Simulation summary

| compound | space group | system | method | remark | result | experiment |
|---|---|---|---|---|---|---|
| 3R-InSe | - | -1.2% isotropic strain within the (0001) plane | HSE06+D3(BJ) | - | calculated bandgap energy 1.40 eV | unstrained InSe (γ, R3m): band gap 1.25 eV (single crystal, 298 K, PL peak energy, exfoliated multilayer flake about 20 nm thick, photoluminescence) |
| WCs2O2S2 | C2/c, no. 15 | - | DFT-PBEsol | - | electron effective mass m* 1.49 m_e | - |
| BaAs2 | C2/c | - | DFT-PBEsol | - | first-shell ⟨d⟩ at the As site 2.586 angstrom | - |
| scheelite WSrO4 | I41/a, no. 88 | uniaxially strained by -1.6% along [110] | DFT-r2SCAN | - | average volume per atom 14.6 Å^3/atom | - |
| ordered BiSeI0.5Br0.5 | Pm, no. 6 | uniaxially strained by +2.4% along [001] | DFT (LDA) | - | strain energy E_s 1.748 meV atom⁻¹; applied uniaxial stress (σ > 0 for tension) 0.752 GPa | - |
| In4As2NP | Cm, no. 8 | uniaxially strained by +3% along [001] | DFT-PBEsol | - | lowest zone-centre optic mode frequency (negative when imaginary) 33.44 cm-1 | - |
| InYGe2O7 | C2, no. 5 | -1% isotropic strain within the (001) plane | DFT-r2SCAN | - | lowest zone-centre optic mode frequency (negative when imaginary) 81.48 cm-1; mean electronic dielectric constant ε_∞ 3.434; long-wavelength refractive index n_∞ averaged over polarisation directions 1.853 | - |
| delta-SnAu | P63/mmc, no. 194 | - | DFT-HSE06 | - | average volume per atom 23.0 Å^3/atom | volume 22.35 Å³/atom (diffraction) |
| ordered Cd0.5Hg0.5C2N2Se1.5S0.5 | P1, no. 1 | - | GW (G0W0 from HSE06) | - | calculated E_g^dir 4.724 eV | - |
| B3 BeS | - | -1.5% isotropic strain within the (110) plane | PBEsol on HSE06 bands+SOC | - | direction-averaged μ_e at 300 K 637.6 cm2/V·s; electron mobility μ_n (avg. in strained plane, T = 300 K) 531.9 cm2/V·s; μ_n (300 K, normal to strain plane) 849.2 cm2/V·s; directionally averaged hole mobility at 300 K 204.8 cm2/V·s; mean μ_p within the strained plane at T = 300 K 266.8 cm2/V·s; μ_h,⊥ (⊥ to strained plane, T = 300 K) 80.91 cm2/V·s | - |
| BeAg2Br4 | I-42m | - | DFT-PBEsol | - | mean electronic dielectric constant ε_∞ 3.908; long-wavelength refractive index n_∞ averaged over polarisation directions 1.977; birefringence Δn (n_e − n_o) -0.004 | - |
| CdZn2O3 | Immm, no. 71 | - | DFT-HSE06 | - | calculated E_g^dir 2.485 eV | - |
| ordered LaYP0.5Sb0.5Bi | P2/m, no. 10 | -1.2% isotropic strain within the (100) plane | DFT-PBEsol | without LO-TO splitting | top zone-centre optical mode 233 cm-1 | - |
| BaSeBr | Immm, no. 71 | - | SevenNet-0 (machine-learned potential) | - | G_H 6.88 GPa; polycrystalline Young's modulus (Hill) 18.73 GPa; ν (Hill average) 0.361; v_L (polycrystal) 2.691 km s⁻¹; v_t (polycrystal) 1.255 km s⁻¹; Debye characteristic temperature from elastic data 125.7 K | - |
| Pb2ScNaO6 | R3, no. 146 | - | DFT-r2SCAN | - | average volume per atom 13.3 Å^3/atom | - |
| MgCd7Te8 | P3m1 | - | GW (G0W0 from r2SCAN) | - | calculated E_g^dir 1.944 eV | - |
| BaMnSn | P4/nmm | - | optPBE-vdW | - | highest spin magnetic moment among all atomic sites 3.773 μB | - |
| RhAlF6 | R-3, no. 148 | - | DFT-r2SCAN | - | bulk modulus B 57 GPa | - |
| MgSc2In | Cmcm | - | DFT-r2SCAN | - | unit-cell parameter a 6.753 angstrom; lattice constant b 10.42 angstrom; c-axis length 5.095 angstrom; theoretical density 4.242 g/cm3; mean NN distance 3.055 angstrom | - |
| TlRbK2I4 | P2/m, no. 10 | - | DFT-PBEsol | - | Debye characteristic temperature from elastic data 113.2 K | - |
| Pd5Ta | Cmmm, no. 65 | +0.8% isotropic strain within the (010) plane | MACE-MPA-0 (machine-learned potential) | - | average volume per atom 15.7 Å^3/atom | - |
| InCu3Mg4 | P4/mmm, no. 123 | - | vdW-DF-C09 | - | average volume per atom 16.7 Å^3/atom | - |
| NbHf2VC4 | Cmmm, no. 65 | same cell size and shape as VTa2NbC4 | HSE12s | - | calculated bandgap energy 0.00 eV | - |
| A15 PdTi3 | - | - | DFT-r2SCAN | - | calculated bandgap energy 0.00 eV | - |
| TaMoN | P4/nmm, no. 129 | same cell size and shape as ZrTaN | r2SCAN+rVV10+SOC | - | calculated bandgap energy 0.00 eV | - |
| InGaSSe | R3m | - | MACE-MPA-0+D3(BJ) (machine-learned potential) | - | average volume per atom 25.9 Å^3/atom | - |
| ordered Mg0.4Cd0.6Se0.4S0.6 | Cm, no. 8 | - | DFT-PBEsol | - | static relative permittivity 8.7 | - |
| Zr2Si | I4/mcm, no. 140 | +1.6% isotropic strain within the (001) plane | AM05 | without LO-TO splitting | top zone-centre optical mode 332 cm-1 | - |
| Co4CuAgAl2 | Cmmm | - | PBEsol+DMFT | - | largest paramagnetic-state d-shell local moment at long times 0.906 μB; max. d-shell μ_inst 1.575 μB; mass enhancement m*/m 2.875 | - |
| Nb5Ni | Cmmm | +1% biaxial strain in the (001) plane | DFT-r2SCAN | - | unit-cell parameter a 4.617 angstrom; lattice constant b 13.45 angstrom; c-axis length 3.271 angstrom; theoretical density 8.554 g/cm3; mean NN distance 2.732 angstrom; min. Ni–1NN distance 2.729 angstrom | - |
| Sn2Sb2Te5 | Cm | - | DFT-r2SCAN | - | ω_max(Γ) of the simulation cell 143.2 cm-1 | - |
| Ta3NbMo2C6 | P3m1 | - | DFT-HSE06 | - | electronic density of states near the Fermi level (within about 0.4 eV) 0.322 states/eV per atom | - |